Benchmark for ScMn6Sn6 (P6/mmm)

### Lattice constant c
| source | value | notes |
|---|---|---|
| measured | 8.961 Å | powder X-ray diffraction |
| measured | 8.989 Å | - |
| DFT-PBEsol | 8.795 Å | calculated |
| DFT-PBE | 8.948 Å | calculated |

### Lattice constant a
| source | value | notes |
|---|---|---|
| measured | 5.489 Å | - |
| DFT-PBE | 5.407 Å | calculated |
| DFT-PBEsol | 5.327 Å | calculated |